DFT results

With r2SCAN, we obtain for a (230)-oriented orthorhombic CuAl₂PN₄ surface (space group Pmn2₁, no. 31) a surface energy of 1.97 J/m².

Calculations on monoclinic NaIn₄Ru₃O₁₄ (space group C2, no. 5) with r2SCAN yield a gain of the lowest order found, collinear or not, over the try's own of 0.0 meV per magnetic atom, a gain of a non-collinear order with the crystal held of 0.0 meV per magnetic atom, a gain of a non-collinear order over the lowest collinear one of 0.0 meV per magnetic atom, a gain of a non-coplanar order over the lowest flat or collinear one of 0.0 meV per magnetic atom, a lead of the lowest order, collinear or not, over parallel spins of 194 meV per magnetic atom and a magnetisation with spins free to turn of 0.00 T.

Calculations on tetragonal MgCo₂Be₈Si (space group I4̄2d, no. 122) with r2SCAN yield a formation energy of -0.18 eV per atom.

With r²SCAN+U, we obtain for orthorhombic CuO₂ (space group Pbca, no. 61) a volume of 9.8 Å³ per atom. As measured, CuO2 (Fmmm) has a volume of 18.93 Å³/atom (diffraction).

With HSE06, we obtain for triclinic SbAsS₃ (space group P1̄, no. 2) a calculated least direct gap of 2.33 eV and a calculated band gap with spin-orbit coupling of 2.29 eV. In experiments on SbAsS3 (amorphous), the optical gap is 1.93 eV (film, 298 K, indirect allowed Tauc fit, as-prepared, optical transmission).

With r²SCAN+rVV10, we obtain for orthorhombic SrSnP₂ (space group P2₁2₁2₁, no. 19) a volume of 26.8 Å³ per atom.

With r²SCAN+rVV10, we obtain for the (10-10) surface of InSe (space group R-3) a surface energy of 0.40 J/m².

Calculations on BaSiH6 (space group R-3m) with r2SCAN yield a calculated least direct gap of 3.56 eV.